Simulation summary

We ran PET-OMAD-S (machine-learned potential) on TaWC (P3m1) and found that its lowest optical phonon frequency at Γ (imaginary shown as negative) is 112.6 1/cm.

When AuAg9In2 (Cmmm) (-1.6% uniaxial strain along [100]) is calculated with DFT (PBEsol) (remark: doubtful), the strain-induced change in total energy is 2.091 meV/atom.

We ran DFT (r2SCAN) on PtRuNi₂Si₄ (Pm) ((001)-plane biaxial strain: -0.8%) and found that its average volume per atom is 13.1 A^3/atom.

We ran PET-OMAD-S (machine-learned potential) on In4Sb3P (P-43m) and found that its empirically predicted hardness HV is 2.973 GPa, its longitudinal wave speed cL in a polycrystal is 3.642 km s⁻¹, its transverse acoustic velocity vT in polycrystalline form is 1.885 km s⁻¹ and its Debye characteristic temperature from elastic data is 197.8 K.

When VAgIn₂P₇ (P2₁/m) is calculated with DFT (PBE), the heat of formation is -0.02 eV per atom.

When In2GaAlO6 (Cm) is calculated with DFT-LDA, the average volume per atom is 11.4 A^3/atom.

When h-boron nitride ((0001)-plane biaxial strain: +0.75%) is calculated with rev-vdW-DF2 (remark: without LO-TO splitting), the maximum zone-center phonon frequency (no LO-TO splitting) is 1305 1/cm. Experimentally, unstrained BN (hexagonal, AA' stacking, P63/mmc) has a highest zone-centre phonon of 1367 cm⁻¹ (infrared spectroscopy).

We ran PBE0 on Ag₂Ga₂SeS₃ (P1) and found that its calculated electronic band gap is 0.00 eV.

When Co₂PtPdSi₂ (P4̄m2) (uniaxial [001] strain of +4.5%) is calculated with revPBE, the D(E) averaged from about 0.2 eV below to about 0.2 eV above EF is 0.544 states/eV per atom.

When Mn₂FeCo (P4/mmm) (uniaxial [001] strain of -2%) is calculated with DFT (PBEsol), the average volume per atom is 10.8 A^3/atom.

We ran DFT-LDA on Hf2TiMoSi4 (Pmmm) (at 16 GPa) and found that its D(E) averaged from about 0.2 eV below to about 0.2 eV above EF is 0.589 states/eV per atom.

When BaCa₄Si₃ (P4/mmm) is calculated with DFT (PBE), the lowest optical phonon frequency at Γ (imaginary shown as negative) is 63.93 1/cm.